Computed values

hexagonal tin selenide in P63/mmc was studied in RPBE (remark: doubtful: it includes the strain energy of another functional's geometry), where its energy difference ΔE with respect to the Pnma phase equals 61.44 meV atom⁻¹.

monoclinic ordered Sn0.25Si0.25Ge0.5 in Pm was studied in PBE, where its average volume per atom equals 26 Å³ per atom.

tetragonal MgTi11Si8 in P4/m (-0.8% biaxial strain in the (001) plane) was studied in PBE, where its density of electronic states g(E) within roughly 0.4 eV on either side of the Fermi level equals 0.750 states/eV per atom, its strain energy equals 1.893 meV atom⁻¹ and its mean biaxial stress (tension positive) equals -2.041 GPa.

monoclinic ZrSi5Ge6 in C2 was studied in SevenNet-l3i5 (machine-learned potential), where its average volume per atom equals 23 Å³ per atom.

cubic Mg4N in Pm-3m was studied in r2SCAN, where its density of electronic states g(E) within roughly 0.2 eV on either side of the Fermi level equals 0.344 states/eV per atom.

Within PBE, orthorhombic ordered Hf0.75Zr0.25O2 in Pmm2 (+3% uniaxial strain along [010], other dimensions held) is found to have a mean nearest-neighbour distance of 2.074 Å, a shortest O–X distance (X in the first shell) of 2.063 Å and a distance from O to its farthest first-shell neighbor of 2.107 Å.

A 2D sheet of SnSSe (+1% biaxial strain in its plane) was studied in HSE06@PBE, where its computed direct gap E_g,dir equals 1.729 eV.

Within SevenNet-l3i5 (machine-learned potential), orthorhombic Hf3Mo2N5 in Immm is found to have a B_0 of 244 GPa.

AgIn5Te8 in C2 (at 2 GPa) was studied in PET-OMat-S (machine-learned potential), where its average volume per atom equals 34 Å³ per atom.

Within MACE-MPA-0 (machine-learned potential), W5GeSi9 in Fmm2 is found to have a lowest zone-center optical phonon frequency (negative if imaginary) of 97.83 cm^-1.

Within PET-OMat-S (machine-learned potential), rhombohedral Zn2AsBr in R3m (remark: doubtful: it relaxed to a cell whose proportions differ from the given one's by over 8%) is found to have an elastic modulus C44 of 13.28 GPa, a VRH Poisson's ratio of 0.250, a longitudinal sound speed in the polycrystalline material of 3.473 km s⁻¹, a polycrystalline shear wave velocity of 2.006 km s⁻¹ and a Debye temperature from elastic constants of 216.8 K.

orthorhombic ZrV3N4 in Cmmm was studied in PBE (remark: not the ground state; doubtful), where its crystal density equals 6.412 g/cc, its mean nearest-neighbour distance equals 2.101 Å, its cell length a equals 5.999 Å, its unit-cell edge length b equals 8.561 Å, its c equals 3.026 Å and its ⟨d⟩ from the V site to its 6 NNs equals 2.113 Å.

Within PBE, hexagonal Ti2AlAs3 in P-6m2 (remark: doubtful: it includes the strain energy of another functional's geometry) is found to have a heat of formation of -0.6 eV atom⁻¹.

Within revTPSS, epsilon-tantalum nitride in P-62m (-1% biaxial strain in the (0001) plane) is found to have a density of electronic states g(E) within roughly 0.2 eV on either side of the Fermi level of 0.093 states/eV per atom, a strain energy of 4.998 meV atom⁻¹ and a mean biaxial stress (tension positive) of -6.971 GPa.

Within PBEsol, HfSiO4 in P-6m2 (-4.5% biaxial strain in the (0001) plane, other dimensions held) is found to have an average electron effective mass of 0.68 m0.

Within PBEsol, monoclinic ordered Sc0.8In0.2N in C2/m (+2% uniaxial strain along [100]) is found to have a cell length a of 10.74 Å, a unit-cell edge length b of 3.184 Å, a c of 7.805 Å, a crystal density of 5.240 g/cc, a mean nearest-neighbour distance of 2.213 Å and a shortest Sc–X distance (X in the first shell) of 2.192 Å.

orthorhombic IrMnO4 in Cmmm was studied in PET-OMat-S (machine-learned potential) (remark: not the ground state), where its B_0 equals 123 GPa.

Within LDA, tetragonal CsSnI2Br in P4/mmm (+0.8% biaxial strain in the (001) plane) is found to have a cell length a of 6.120 Å, a c of 5.629 Å, a crystal density of 4.609 g/cc, a mean nearest-neighbour distance of 3.181 Å, a shortest Br–X distance (X in the first shell) of 2.814 Å and a distance from Br to its farthest first-shell neighbor of 2.814 Å.

A sheet of PtSe2 (+3% biaxial strain in its plane) was studied in PBEsol, where its computed electronic band gap equals 1.2 eV.

orthorhombic Li2VSe2 in I222 was studied in PBE, where its computed electronic band gap equals 0.0 eV.

Within PBEsol, hexagonal MgAuGa in P-62m is found to have a heat of formation of -0.3 eV atom⁻¹.

Within PBE+U, KNa4CrO4 in Pmn21 is found to have a cell length a of 8.494 Å, a unit-cell edge length b of 6.022 Å and a c of 6.017 Å.

hexagonal YNMO in P-6m2 was studied in LDA (remark: doubtful: it includes the strain energy of another functional's geometry), where its heat of formation equals -2.8 eV atom⁻¹.

4H-silicon carbide in P63mc (+2.4% uniaxial strain along [1-100], other dimensions held) was studied in PBEsol (remark: without LO-TO splitting), where its highest optical phonon frequency at Γ equals 893 cm^-1. Measurements on unstrained SiC (3-layer polytype, F-43m) find a highest zone-centre phonon of 795 cm⁻¹ (Raman).

K2NiF4-type La2NiO4 (at 2 GPa) was studied in MACE-MPA-0 (machine-learned potential), where its average volume per atom equals 15 Å³ per atom. Experiment gives La2NiO4 (I4/mmm) at ambient pressure a volume of 13.61 Å³/atom (diffraction).

monoclinic LuScSi2O7 in C2 (at 2 GPa) was studied in vdW-DF-cx, where its computed direct gap E_g,dir equals 4.871 eV.

Within MACE-MPA-0 (machine-learned potential), 2H-aluminum phosphide (+2% biaxial strain in the (0001) plane) (remark: without LO-TO splitting) is found to have a highest optical phonon frequency at Γ of 388 cm^-1.

CdMg4S3Se2 in R3m was studied in PBEsol (remark: without LO-TO splitting), where its highest optical phonon frequency at Γ equals 386 cm^-1.

Within PBE, hexagonal MoCrB4 in P6/mmm (+2.25% uniaxial strain along [1-100], other dimensions held) is found to have a net magnetization of 0.0 μB/atom.

Within HSE06, orthorhombic Al3PAs2 in Imm2 (on the lattice of Ga3PAs2) is found to have a computed electronic band gap of 2.1 eV.

Within r2SCAN, a 2D sheet of NbS2I2 is found to have an E_vac − E_CBM of 4.0 eV.

Within LDA, rutile TiO2 in P42/mnm (+2% uniaxial strain along [100]) is found to have a computed electronic band gap of 1.9 eV. In experiments on unstrained TiO2 (rutile, P42/mnm), the band gap is 3.0 eV (direct).